DFT results

r²SCAN+rVV10 with HSE06 band edges predicts that F on Te's site in BiSbTe3 (R3m) (site 3a at 0 0 0.39, in the growth that favours it most) (remark: further charges may be stable) has a defect formation enthalpy with the Fermi energy at midgap of 1.09 eV. In the lab, SrTiO3 (cubic perovskite, Pm-3m) shows an ionisation energy of 7.5 eV ((001) face, photoelectron spectroscopy). HSE06 predicts that tetragonal SrTiO3 (101) (top layer half a plane of SrO3, then Ti, SrO3 and Ti, from the bulk band edges) has an ionization energy of 6.93 eV. r²SCAN with HSE06 band edges gives Sb on Sn's site in Mg2SnSiP4 (I-4) (in the growth that favours it most) a defect formation enthalpy with the Fermi energy at midgap of 0.97 eV. r2SCAN predicts that a dilute Ir solute in NiPtSi2 (P21/m) (remark: it replaces Ni) has an enthalpy of solution at saturation of 0.00 eV and a solute relaxation volume of 4.2 Å³ per solute atom. r2SCAN predicts that a hole trapped by its own lattice distortion in YWB4 (Pbam) (remark: no self-trapped carrier was found) has a self-trapping energy EST of 0.00 eV. r²SCAN with HSE06 band edges predicts that a F-on-S substitution in Zn4BeS5 (I-4m2) (2c site (0, 0.5, 0.25)) has an emission FWHM at room temperature for hole capture in charge state -1 of 0.50 eV. r²SCAN+rVV10 predicts that the (10-11) surface of CdIn4Sb4S (R3m) (ending in half a plane of In over Sb and In and, on the other side, ending in half a plane of In over Sb) has an average surface energy of 0.66 J/m2 and a mean tensile surface stress averaged over in-plane directions of 0.6 N/m. r2SCAN gives the (10-10) surface of Ba5In2Al2IrO13Cl (P63/mmc) (ending in Ba4Al2O3Cl over 2 O, from the bulk band edges) an electron affinity χ of 3.77 eV. HSE06 predicts that Cl hopping between interstitial positions in zinc-blende GaSb (q=-1) (remark: not checked against measurements) has a barrier to long-range migration in 3D of 1.09 eV. r²SCAN with HSE06 band edges predicts that an Al-on-Zr substitution in orthorhombic perovskite CaZrS3 (Δμ at the growth limit of lowest defect ΔHf) has a defect formation energy at the valence band maximum (q = +3) of -0.45 eV, a defect formation energy at the valence band maximum (q = +2) of 0.70 eV, a defect formation energy at the valence band maximum (q = +1) of 1.21 eV and a defect formation energy at the valence band maximum (q = -1) of 1.98 eV. PBE0 predicts that a complex of a W-on-Hf substitution and a Hf vacancy defect in ordered Hf0.5Zr0.5O2 (Pc) (ordered alloy phase) (remark: W_Hf–v_Hf(-4) may not be converged; W_Hf–v_Hf(-5) may not be converged; W_Hf–v_Hf can rearrange into a lower defect; a level of W_Hf–v_Hf may be missing) has a (4-/5-) level relative to the valence band maximum of 5.53 eV. HSE06 gives a N-on-Se substitution in Cs3B6H12Se4Br (P6_3mc) (6c site (0.23, 0.77, 0.6)) a (+/0) level relative to the valence band maximum of 0.39 eV, a donor ionization energy (+/0) of 5.23 eV, an acceptor ionization energy (0/-) of 2.38 eV and a (0/-) level's depth below the conduction band minimum of 3.24 eV. r2SCAN predicts that a random solid solution of Sr0.5Ca3.5IrO6 (R-3c) has a cell volume per atom of 13.0 Å^3/atom. r²SCAN with HSE06 band edges predicts that a Ba vacancy defect in Ba2InGaO5 (Imma) (remark: further charges may be stable) has a (-/2-) level relative to the valence band maximum of 0.61 eV and a (-/2-) level's depth below the conduction band minimum of 2.29 eV. r2SCAN predicts that cubic antiperovskite Ca3GeO (210) (Pm-3m) (top layer half a plane of CaGe, then Ca2O) has a γ_surf of 1.09 J/m2. r2SCAN gives a random solid solution of Nb3Si1.5B0.5 (P4/mbm) a mean nearest-neighbour Nb–Si distance of 2.64 Å, a mean nearest-neighbour Nb–B distance of 2.56 Å, an average first-neighbour Si–Si interatomic distance of 2.37 Å, a mean nearest-neighbour Si–B distance of 2.20 Å and an average first-neighbour B–B interatomic distance of 2.08 Å.